First-principles data

| Formula | Symmetry | Case | expt. | Theory | Remark | V/N [Å3/atom] |
|---|---|---|---|---|---|---|
| VCrB7C | Pm | +2.25% biaxial strain in the (001) plane | - | MACE-MPA-0 (machine-learned potential) | - | 7.8 |
| TaVO5 | Pmc21 | - | TaVO5 (Pnma): volume = 16.19 Å³/atom (diffraction) | r²SCAN | - | 15.3 |
| BeCu4O6 | R-3m | - | - | optB88-vdW | doubtful | 11.5 |
| Sn2S3Se | P3m1 | at 0.5 GPa | - | PBE+D3(BJ) | - | 22.9 |
| Li8HfO6 | R-3 | at 2.5 GPa | - | r²SCAN | - | 8.5 |
| ZrV2TaSi8 | C222 | - | - | GGA-PBE | - | 14.3 |
| Li4MnCo3O8 | R-3m | - | - | GGA-PBE | - | 8.3 |
| EuYSi4N7 | P63mc | - | - | PBE+U | - | 12.0 |
| TbAl4 | Imma | -3% biaxial strain in the (001) plane | - | GGA-PBEsol | - | 17.6 |
| Y2Se2Te | I-4m2 | at 4 GPa | - | PET-MAD-S 1.6+D3(BJ) (machine-learned potential) | - | 31.2 |
| Rb2SrSnIBr5 | Pmmm | at 2 GPa | - | GGA-PBEsol | - | 37.9 |
| Ti2B | Fd-3m | - | - | PET-OMAD-S (machine-learned potential) | - | 14.1 |